First-principles data

- NbWS₃Se, selenium-site bromine (Br(Se)) in a sheet, 1 in 6: PBEsol D(E) averaged from about 0.4 eV below to about 0.4 eV above EF 0.418 states/eV per atom
- GeSSe [Pccm]: r2SCAN+D3(BJ) electron effective mass 0.57 mₑ
- KBrF₄ [I4/mcm, #140], fluorine-site oxygen (O(F)), 1 in 16: PBEsol+SOC net spin magnetisation per cell 0.998 Bohr magnetons, largest atomic spin magnetic moment 0.370 Bohr magnetons, magnitude of the largest atomic orbital magnetic moment 0.000 Bohr magnetons
- Sc₂RuAgC [P4/mmm, #123], carbon-site boron (B(C)), 1 in 6: HSE06 D(E) averaged from about 0.4 eV below to about 0.4 eV above EF 0.451 states/eV per atom
- IrRh₇ [Fm-3m, #225], iridium-site cobalt (Co(Ir)), 1 in 4: PBEsol D(E) averaged from about 0.4 eV below to about 0.4 eV above EF 1.302 states/eV per atom, spin polarisation near the Fermi level -1.89 %, largest atomic spin magnetic moment 1.665 Bohr magnetons
- CsNa₂TaS₄ (100) [I-42m, #121], 3.6 Å film: TM ionization potential 5.5 eV
- Cs₂BaZnCdS₄ [Cm, #8]: MS-B86bl (remark: doubtful) hole effective mass (harmonic mean over directions) 1.161 mₑ
- Hf₄S₅Te₃ [Pm, #6], neutral hafnium vacancy (V(Hf)) (site 4 of 4), 24-atom cell, from the pure elements: TM (remark: doubtful: it includes the strain energy of another functional's geometry) defect formation energy 4.7 eV
- LuScV₂O₈ [I-4, #82]: PBEsol average volume per atom 11 Å³/atom
- YAuSi [P6₃/mmc, #194], neutral silicon vacancy (V(Si)), 24-atom cell: r²SCAN mean radial shift ⟨Δr⟩ of the defect's first neighbours (negative if inward) 0.001 angstrom, largest host-atom relaxation distance 0.043 angstrom
- CdSnO₃ (010) [P2₁/m, #11], 8.1 Å film: LDA calculated minimum direct energy gap 0.696 eV [experiment: bulk CdSnO3 (Pnma): optical gap = 3.0 eV (at an unstated temperature)]
- Sc₂AsSb (110) [P4/mmm, #123], 11.2 Å film: PBEsol D(E) averaged from about 0.2 eV below to about 0.2 eV above EF 0.114 states/eV per atom